First-principles data

compound	symmetry	case	functional	remark	result	measured
rock salt LiH	-	-	PET-OMAD-S (machine-learned potential)	-	bulk modulus B_0 38 GPa	bulk modulus 35.7 GPa (NaCl structure)
CuSe2	Pnnm, #58	(100) face, film 10.0 angstroms in thickness	r2SCAN+rVV10	-	WF 5.15 eV	-
ZnS	Imm2, #44	-	r2SCAN meta-GGA	-	volume per atom 19.5 Å^3/atom	ZnS (16-layer polytype, P63mc): volume 19.78 Å³/atom (diffraction)
Al7Mg	R-3m, #166	-	DFT (PBEsol)	-	mean density of states in a window of roughly ±0.4 eV centred on E_F 0.402 states/eV per atom	-
AuSrSi3	I4mm, #107	neutral point defect V_Si (5-fold site), 25-atom supercell, elemental reference states	DFT (PBE)	doubtful	E_f 1.28 eV	-
ScAlN2	P4/mmm	(110) surface, 8.6 Å film	SCAN	doubtful: it includes the strain energy of another functional's geometry	surface formation energy 1.11 J/m^2	-
AuCu3-type Pb3La	-	-	rev-vdW-DF2	-	volume per atom 31.3 Å^3/atom	volume 29.52 Å³/atom (diffraction)
wurtzite AlAs	P6_3mc, #186	(11-20) face, film 8.1 angstroms in thickness	DFT (PBEsol)	-	surface formation energy 0.73 J/m^2	-
Cd3SeTe2	I-4m2, #119	-	PBE+D3(BJ)	doubtful: it includes the strain energy of another functional's geometry	formation energy -0.40 eV atom⁻¹	-
Ba2SrZr2SnO9	P3m1	-	DFT (PBE)	-	volume per atom 14.8 Å^3/atom	-
Bi2Sb2SeTe5	Pm, #6	2D sheet, layer count 2	HSE06@PBE	-	computed VBM–CBM gap 0.77 eV	-
Ba2Se3S	P1, #1	-	PET-MAD-S 1.6 (machine-learned potential)	-	volume per atom 32.7 Å^3/atom	-
Pb6S5Se	P-3m1	(10-10) surface, 3.7 Å film	HSE06@PBE	-	VBM depth below vacuum 4.99 eV	-
W2MoGe2Si4	Imm2	(110) surface, 9.3 Å film	r2SCAN meta-GGA	doubtful: it includes the strain energy of another functional's geometry	surface formation energy 2.42 J/m^2	-
Ti3ZrO8	Cmmm, #65	-	DFT (PBE)	-	computed VBM–CBM gap 1.94 eV	-
Be3ZnSTeSe2	Cm	(010) surface, 11.4 Å film	HSE06@PBE	-	electron affinity χ 3.86 eV	-
Ga2InAsP2	Cc, #9	-	GFN1-xTB (tight binding)	-	volume per atom 23.6 Å^3/atom	-
Sn2NiCu5	Pmm2, #25	neutral point defect V_Cu (site 2 of 3), 32-atom supercell, elemental reference states	PET-OMat-S (machine-learned potential)	-	E_f 0.43 eV	-
ZnGe2SiTe2	R3m, #160	neutral point defect Te_Zn, 24-atom supercell, elemental reference states	PET-OMat-S (machine-learned potential)	doubtful: it includes the strain energy of another functional's geometry	E_f 1.26 eV	-
GdPd2P2	I4/mmm	-	DFT (PBE)	-	mean density of states in a window of roughly ±0.4 eV centred on E_F 0.551 states/eV per atom; spin polarization ratio near the Fermi energy -41.52 %; highest spin moment of any atom 6.893 μ_B	-
r-BN	R3m, #160	2D sheet, layer count 2	r2SCAN+rVV10	doubtful	VBM depth below vacuum 6.09 eV	-
ZnSb2O4	P4_2/mbc, #135	point defect Al_Zn, 1/4 substitution	DFT (PBE)	doubtful	total spin moment m_s of the cell 0.158 μ_B; highest spin moment of any atom 0.003 μ_B	-
Ga2AlAs2Sb	Pmn21	-	HSE06@PBE	-	computed VBM–CBM gap 1.30 eV	-
TaWS2Se2	P3m1	neutral Se vacancy (next to 3 W), 24-atom cell	PBE+D3(BJ)	-	mean density of states in a window of roughly ±0.4 eV centred on E_F 0.411 states/eV per atom	-
A15 GaMo3	-	point defect Li_Ga, 1/8 substitution	DFT (PBE)	-	substitution energy 1.74 eV	-
Ru	-	(0001) face, film 10.6 angstroms in thickness	DFT (PBEsol)	-	WF 5.07 eV	work function 5.4 eV ((0001) face)
GaInAg2Se4	I-4, #82	-	r2SCAN meta-GGA	-	lattice constant a 6.079 Å; unit cell dimension c 11.45 Å; mass density 5.619 g/cm³; average nearest-neighbor distance 2.504 Å; minimum interatomic distance 2.423 Å	-
Ni2CoSi6	Immm, #71	(100) face, film 5.7 angstroms in thickness	r2SCAN+rVV10	-	surface formation energy 1.94 J/m^2	-
Ni2LuB2C	I4/mmm, #139	(100) face, film 5.1 angstroms in thickness	DFT (PBEsol)	-	average nearest-neighbor distance 1.815 Å; slab thickness d between the centres of the outermost atoms 3.609 Å; minimum interatomic distance 1.449 Å	-
ZrTiN2	R-3m	Sn substituting for Ti, 1 in 7	DFT (PBE)	-	substitution energy 6.11 eV	-
Pb2SnMg3S3Se3	Cm, #8	-	DFT (PBE)	-	m_h* (harmonic average over directions) 0.286 mₑ; ΔE_mix vs. R3m MgPbSSe and R3m MgSnSSe 0.284 meV per atom	-
NiAsP	Pca2_1, #29	(010) face, film 5.6 angstroms in thickness	MACE-MPA-0 (machine-learned potential)	-	surface formation energy 0.61 J/m^2	-